Calculations on the YN (001) surface (#225) (9.6 Å thick film) with DFT (PBE) (remark: doubtful: it includes the strain energy of another functional's geometry) yield a surface energy γ of 0.91 J m⁻².

Calculations on the Mg4Ni3 (001) surface (#12) (5.3 Å thick film) with MACE-MPA-0 (machine-learned potential) yield a surface energy γ of 1.15 J m⁻².

With AM05, we obtain for Au substituting for Zn in MgZnO2 (R-3m) (1 in 7) a total spin moment m_s of the cell of 1 μB and a max. atomic spin moment m_s of 0.465 μB.

Calculations on a neutral Fe vacancy in FeTeSe (Pmn21) (24-atom cell, from the pure elements) with MACE-MPA-0+D3(BJ) (machine-learned potential) yield an E_form of 1.18 eV.

Calculations on the Sc3GaN4 (100) surface (#139) (4.5 Å thick film) with hybrid DFT (HSE06) yield an ionization energy of 4.33 eV.

With DFT (PBEsol), we obtain for Ga-site Cd in Ga4Sb3P (#215) (1/16 substitution) a density of states within about 0.4 eV of the Fermi energy of 0.195 states/eV per atom.

Calculations on a (10-11)-oriented film of CaZn2Sb2 (~14 Å thick, outermost Zn replaced by Cd) with DFT (PBE) yield an ionization energy of 3.90 eV.

Calculations on the Li2Ag5 (100) surface (#12) (14.6 Å thick film) with DFT (PBEsol) yield a surface energy γ of 1.12 J m⁻².

With DFT (PBEsol), we obtain for CaCuP (P63/mmc) a ΔE_f of -0.90 eV/atom.

Calculations on TiNbSi4 (#38) with DFT (PBE) yield a density of states within about 0.2 eV of the Fermi energy of 0.407 states/eV per atom.

With HSE06@PBE, we obtain for the Cd2SSe (11-20) surface (#156) (4.2 Å thick film) a computed direct gap E_g,dir of 3.122 eV.

Calculations on TaAl (#123) with DFT (PBEsol) yield a unit-cell edge length a of 2.806 Å and a cell parameter along the c axis of 4.162 Å.

With rev-vdW-DF2, we obtain for an ultrathin sheet of SiH (#164) (layer number N = 1) an energy of cleavage of 0.18 J m⁻².

Calculations on the MgZn3O4 (010) surface (#38) (4.0 Å thick film) with PW91 yield a workfunction of 5.65 eV.

Calculations on a neutral vacant Ge site (4-fold site) in Ge3Si3N8 (#166) (calculated in a cell of 28 atoms) with DFT (PBE) (remark: doubtful) yield a max. atomic spin moment m_s of 0.229 μB.

With rev-vdW-DF2, we obtain for the bcc W (110) surface (13.4 Å thick film) a computed electronic band gap of 0.00 eV. When bulk W (Im-3m) is measured, the band gap is 0 eV (a metal, no gap).